Computed values

orthorhombic ordered Hf₀.₅Zr₀.₅N (Pmmn), biaxial ε_∥ = -1%, (001) plane
functional: DFT-r2SCAN
electronic DOS in a window of about ±0.2 eV centered on the Fermi energy: 0.244 states/eV per atom
ΔE vs. the undeformed cell: 4.742 meV/atom
mean biaxial stress (tension positive): -6.303 GPa

tetragonal Nd₂CuO₄ (I4/mmm), [100] axis strained uniaxially by +4.5%
functional: DFT-r2SCAN
remark: doubtful: the cells may be in different spin or electronic states, so their differences needn't come from the stated change
electronic DOS in a window of about ±0.2 eV centered on the Fermi energy: 0.335 states/eV per atom
DOS spin polarization near E_F: 74.28 %
maximum local spin moment: 2.615 μ_B
lab value: unstrained Nd2CuO4 (I4/mmm): ordered moment 1.3 μB (for Nd, 0.4 K, neutron diffraction)

ZrSeTe (P-6m2), on the lattice of MoSeTe
functional: PBE+D3(BJ)
electronic DOS in a window of about ±0.2 eV centered on the Fermi energy: 0.770 states/eV per atom
C11: 61.35 GPa
C12: 92.97 GPa
C13: 62.69 GPa
C33: 141.0 GPa
C44: 23.05 GPa

hcp Pd (P63/mmc)
functional: DFT-PBE
electronic DOS in a window of about ±0.2 eV centered on the Fermi energy: 2.467 states/eV per atom
mean Fermi speed: 2.335 10⁵ m/s

tetragonal La₂ScFeO₆ (P4/mmm), cell parameters taken from La₂ScAlO₆
functional: DFT-PBEsol
electronic DOS in a window of about ±0.2 eV centered on the Fermi energy: 0.397 states/eV per atom

orthorhombic AgCuTa₂S₆ (Cmmm)
functional: optB88-vdW
remark: doubtful: the average over energy may be far from the value at the Fermi level itself, and can even change the other way
electronic DOS in a window of about ±0.2 eV centered on the Fermi energy: 0.222 states/eV per atom

orthorhombic ordered Sn₁.₅Ge₂.₅C (Imm2), biaxial ε_∥ = +1.5%, (001) plane
functional: revPBE+D3(BJ)
remark: doubtful: the k-mesh, or the interpolation on it, may be too coarse
electronic DOS in a window of about ±0.2 eV centered on the Fermi energy: 0.175 states/eV per atom

orthorhombic TiNbMo₂ (Imm2), biaxial ε_∥ = +2.4%, (001) plane
functional: DFT-PBEsol
electronic DOS in a window of about ±0.2 eV centered on the Fermi energy: 0.948 states/eV per atom
ΔE vs. the undeformed cell: 14.17 meV/atom
mean biaxial stress (tension positive): 5.632 GPa

hexagonal NbCu (P6₃/mmc)
functional: DFT-PBEsol
remark: doubtful
electronic DOS in a window of about ±0.2 eV centered on the Fermi energy: 0.603 states/eV per atom

MnFePd3Co3 (Amm2)
functional: optB88-vdW
electronic DOS in a window of about ±0.2 eV centered on the Fermi energy: 0.960 states/eV per atom
DOS spin polarization near E_F: -59.42 %
maximum local spin moment: 3.348 μ_B

Sn2CGe (P3m1)
functional: DFT-r2SCAN
electronic DOS in a window of about ±0.2 eV centered on the Fermi energy: 0.337 states/eV per atom

rhombohedral Co₃NiGeSi₃ (R3)
functional: DFT-PBEsol
electronic DOS in a window of about ±0.2 eV centered on the Fermi energy: 0.391 states/eV per atom

orthorhombic WOS (Cmmm), [100] axis strained uniaxially by +2%
functional: DFT-PBEsol
electronic DOS in a window of about ±0.2 eV centered on the Fermi energy: 0.324 states/eV per atom
ΔE vs. the undeformed cell: 7.059 meV/atom
uniaxial stress (+ tensile, − compressive): 8.283 GPa

trigonal ZrTaAlC (P3̄m1)
functional: DFT-PBEsol
electronic DOS in a window of about ±0.2 eV centered on the Fermi energy: 0.331 states/eV per atom

hexagonal BaSi₂ (P6/mmm)
functional: DFT-PBEsol
electronic DOS in a window of about ±0.2 eV centered on the Fermi energy: 0.566 states/eV per atom

TaMoS₂Se₂, 2D sheet, strained +2% along both in-plane axes
functional: DFT-PBEsol
electronic DOS in a window of about ±0.2 eV centered on the Fermi energy: 0.380 states/eV per atom
ΔE vs. the undeformed cell: 10.55 meV/atom
average in-plane stress σ_2D (+ tensile, − compressive): 2.714 N/m